DFT results

[DFT (PBEsol)] AlGaTi₁₀Zn₈ (#139): bulk modulus = 123 GPa
[DFT (PBEsol)] SrHfIr2Al (I-4m2): bulk modulus = 125 GPa
[DFT (PBEsol)] Al₂La₄O (#139): bulk modulus = 56 GPa
[DFT (PBEsol)] Sr2NiH5 (I4mm): bulk modulus = 47 GPa
[DFT (PBEsol)] InGaAl3Sb5 (Imm2): bulk modulus = 51 GPa
[PET-OMAD-S (machine-learned potential)] ordered Mo₀.₅W₀.₅Pt (#12): bulk modulus = 298 GPa
[DFT-LDA] AgAuCo₄Zr₆ (#139): bulk modulus = 160 GPa
[DFT (PBEsol)] FeNi₈Pd₆Pt (#65): bulk modulus = 217 GPa
[DFT (PBEsol)] chalcopyrite Sb₂SnZn: bulk modulus = 47 GPa [observed: bulk modulus 52.6 GPa (polycrystal, from pulse-echo speeds of sound extrapolated to zero porosity)]
[HSE06 hybrid DFT] Ca3MgF8 (Immm): bulk modulus = 73 GPa
[DFT (PBEsol)] Ca₃Lu₄O₉ (#146): bulk modulus = 131 GPa
[MACE-MPA-0 (machine-learned potential)] Fe₆Ni₅Pd (#65): bulk modulus = 175 GPa